First-principles data

When CaHF in F-43m is calculated with DFT (PBEsol), the lattice constant a is 5.398 Å.
We ran DFT (r2SCAN) on an Al-for-C substitution (AlC) in dolomite CaMgC$_2$O$_6$ in R$\bar{3}$, No. 148 (1/8 substitution) and found that its lattice constant a is 4.843 Å, its lattice constant c is 16.03 Å, its mean distance from the doped site to its 3 nearest neighbours is 1.725 Å and its change in volume per atom is 1.893 %.
We ran DFT (PBEsol) on monoclinic Pd1 Pt1 Te2 in P2$_1$/m, No. 11 and found that its lattice constant a is 6.885 Å, its lattice constant b is 3.970 Å, its lattice constant c is 6.902 Å and its β of the conventional cell is 109.5 °.
We ran rev-vdW-DF2 on a S-for-N substitution (SN) (next to 3 B) in trigonal B1 N2 Sb1 in P$\bar{3}$m1, No. 164 (1/16 substitution) and found that its lattice constant a is 2.927 Å, its lattice constant c is 15.26 Å, its mean distance from the doped site to its 3 nearest neighbours is 1.973 Å and its change in volume per atom is 0.643 %.
We ran DFT (PBEsol) on orthorhombic Ag2 S1 in Cmcm, No. 63 and found that its lattice constant a is 4.665 Å, its lattice constant b is 6.922 Å, its lattice constant c is 7.177 Å, its density is 7.102 g/cm³, its mean distance to the nearest neighbour is 2.422 Å and its shortest distance between two atoms is 2.396 Å. Experimentally, Ag2 S1 (β, acanthite, P21/c) has a density of 7.326 g/cm³.
We ran DFT (r2SCAN) on a P-for-S substitution (PS) in wurtzite ZnS in P6$_3$mc, No. 186 (1/18 substitution) and found that its lattice constant a is 3.798 Å, its lattice constant c is 6.273 Å, its mean distance from the doped site to its 4 nearest neighbours is 2.310 Å and its change in volume per atom is 0.149 %.
We ran DFT (PBEsol) on tetragonal Cu1 Mn1 Sb1 in I$\bar{4}$m2, No. 119 and found that its lattice constant a is 4.239 Å and its lattice constant c is 5.951 Å.
We ran DFT (PBEsol) on a Si-for-As substitution (Si$_{\mathrm{As}}$) in hexagonal As2 Se3 V3 in P$\bar{6}$2m, No. 189 (1/6 substitution) (remark: not the ground state) and found that its lattice constant a is 6.995 Å, its lattice constant c is 3.185 Å, its mean distance from the doped site to its 6 nearest neighbours is 2.680 Å and its change in volume per atom is -0.879 %.
When tetragonal Cu1 Ti1 in P4/nmm, No. 129 (ε$_{biaxial}$ = -1.5%, strain plane (001)) is calculated with DFT-LDA, the lattice constant a is 2.997 Å and the lattice constant c is 5.888 Å. When unstrained Cu1 Ti1 (γ, tetragonal, P4/nmm) is measured, a = 3.108, c = 5.887 Å.
We ran DFT (PBEsol) on tetragonal As1 K1 Mn1 in P4/nmm, No. 129 and found that its lattice constant a is 4.176 Å and its lattice constant c is 8.009 Å. Experimentally, it has a = 4.382 Å (powder, 14 K, neutron diffraction).
We ran DFT (r2SCAN) on monoclinic Ge1 O4 Si1 in C2, No. 5 and found that its lattice constant a is 8.890 Å, its lattice constant b is 5.025 Å, its lattice constant c is 8.407 Å and its β of the conventional cell is 91.01 °.
When monoclinic As2 O8 Pb3 in C2, No. 5 is calculated with DFT (PBEsol), the lattice constant a is 9.389 Å, the lattice constant b is 6.268 Å, the lattice constant c is 7.468 Å, the density is 7.565 g/cm³, the mean distance to the nearest neighbour is 1.878 Å and the β of the conventional cell is 116.1 °. As measured, As2 O8 Pb3 (phase not stated) has a density of 7.8 g/cm³ (given as specific gravity).
We ran DFT (PBEsol) on rhombohedral Li1 Na1 O6 Ta2 in R3, No. 146 and found that its lattice constant a is 5.344 Å and its lattice constant c is 13.73 Å.
We ran DFT (PBE) on Ca2CdGe in Fmmm and found that its lattice constant a is 7.964 Å, its lattice constant b is 10.16 Å and its lattice constant c is 10.20 Å.
When a Nb-for-Ta substitution (NbTa) (site 1 of 2) in rhombohedral Ag1 Li1 O6 Ta2 in R3, No. 146 (1/8 substitution) is calculated with DFT (PBEsol), the lattice constant a is 5.342 Å, the lattice constant c is 13.85 Å, the mean distance from the doped site to its 6 nearest neighbours is 1.997 Å and the change in volume per atom is -0.007 %.
When a (11$\bar{2}$0)-oriented film of Al1 O3 Y1 (roughly 11 angstroms thick, using the ordered phase's crystallographic axes) is calculated with DFT (PBE), the lattice constant a is 5.239 Å, the lattice constant b is 7.456 Å, the mean distance to the nearest neighbour is 1.950 Å and the height between the outermost atoms is 9.867 Å.
When an As-for-Si substitution (AsSi) in tetragonal La3 Si2 in P4/mbm, No. 127 (1/12 substitution) is calculated with DFT (PBEsol), the lattice constant a is 7.840 Å, the lattice constant c is 4.351 Å, the mean distance from the doped site to its nearest neighbour is 2.667 Å and the change in volume per atom is -0.123 %.
We ran DFT-LDA on trigonal Hf1 S6 Zr2 in P$\bar{3}$m1, No. 164 and found that its lattice constant a is 4.661 Å, its lattice constant c is 8.604 Å, its density is 5.675 g/cm³, its mean distance to the nearest neighbour is 2.518 Å and its shortest distance between two atoms is 2.494 Å.
We ran DFT (PBEsol) on a freestanding sheet of Pt1 S2 and found that its lattice constant a is 3.532 Å, its mean distance to the nearest neighbour is 2.375 Å, its height between the outermost atoms is 2.434 Å and its mean distance from S to its 3 nearest neighbours is 2.375 Å.
We ran DFT (r2SCAN) on an O-for-N substitution (ON) (next to 3 Mg and 1 Sn) in rhombohedral Mg1 N2 Sn1 in R3m, No. 160 (1/14 substitution) and found that its lattice constant a is 3.421 Å, its lattice constant c is 16.75 Å, its mean distance from the doped site to its 4 nearest neighbours is 2.094 Å and its change in volume per atom is 0.661 %.
We ran PBE+D3(BJ) on trigonal Pt1 Se4 Sn1 in P$\bar{3}$m1, No. 164 and found that its lattice constant a is 3.810 Å and its lattice constant c is 10.73 Å.
When hexagonal Ba1 Nb1 S3 in P6$_3$/mmc, No. 194 is calculated with DFT (r2SCAN), the lattice constant a is 6.925 Å and the lattice constant c is 5.714 Å.
We ran PBE+D3(BJ) on an In-for-Zr substitution (InZr) in trigonal Se2 Zr1 in P$\bar{3}$m1, No. 164 (+1% equibiaxial strain parallel to (0001), In doping level 11.1%) and found that its lattice constant a is 3.776 Å, its lattice constant c is 5.968 Å, its mean distance from the doped site to its 6 nearest neighbours is 2.771 Å and its change in volume per atom is -0.737 %.
We ran DFT (PBEsol) on orthorhombic Hg2 Rb1 in Imma, No. 74 and found that its lattice constant a is 5.306 Å, its lattice constant b is 8.392 Å, its lattice constant c is 8.893 Å, its density is 8.162 g/cm³, its mean distance to the nearest neighbour is 3.255 Å and its shortest distance between two atoms is 3.065 Å. As measured, it has a density of 8.06 g/cm³ (KHg2 type).
When orthorhombic Ca2 O4 Pb1 in Pbam, No. 55 is calculated with DFT (r2SCAN), the lattice constant a is 5.853 Å, the lattice constant b is 9.790 Å and the lattice constant c is 3.398 Å. In experiments on it, a = 5.832, b = 9.766, c = 3.375 Å (diffraction, on the paper's own axes).
When a Zn-for-In substitution (ZnIn) (4-fold site) in rhombohedral C1 In2 S1 in R3m, No. 160 (1/14 substitution) is calculated with DFT (PBE), the lattice constant a is 3.810 Å, the lattice constant c is 19.97 Å, the mean distance from the doped site to its nearest neighbour is 2.012 Å and the change in volume per atom is -2.218 %.
When orthorhombic Ca1 Cd1 F4 in Pmmn, No. 59 is calculated with DFT (PBE), the lattice constant a is 3.880 Å, the lattice constant b is 5.495 Å and the lattice constant c is 7.782 Å.
We ran DFT (PBEsol) on cubic Co3 Fe8 Ni1 in Pm$\bar{3}$m, No. 221 and found that its lattice constant a is 5.385 Å.
When an O-for-F substitution (OF) in orthorhombic F2 Pb1 in Immm, No. 71 (+1.6% equibiaxial strain parallel to (110), O doping level 6.25%) is calculated with DFT (PBEsol), the lattice constant a is 4.050 Å, the lattice constant b is 4.234 Å, the lattice constant c is 5.987 Å, the mean distance from the doped site to its 4 nearest neighbours is 2.468 Å and the change in volume per atom is -1.003 %.
We ran DFT (PBEsol) on Ga substituting for Si (site 1 of 10) in GeSi5 in Pm (10% Ga) and found that its lattice constant a is 6.736 Å, its lattice constant b is 3.867 Å, its lattice constant c is 9.602 Å, its mean distance from the doped site to its 4 nearest neighbours is 2.429 Å and its change in volume per atom is 1.440 %.
We ran DFT (PBE) on a N-for-O substitution (NO) (2-fold site) in trigonal Li2 Mg1 O8 P2 Pb1 in P$\bar{3}$, No. 147 (4.17% N doping) and found that its lattice constant a is 5.053 Å, its lattice constant c is 7.096 Å, its mean distance from the doped site to its nearest neighbour is 1.662 Å and its change in volume per atom is 0.979 %.
We ran PBE+D3(BJ) on a Bi-for-Hf substitution (BiHf) in trigonal Hf1 Te4 Ti1 in P$\bar{3}$m1, No. 164 (1/4 substitution) and found that its lattice constant a is 3.872 Å, its lattice constant c is 12.87 Å, its mean distance from the doped site to its 6 nearest neighbours is 3.020 Å and its change in volume per atom is 3.849 %.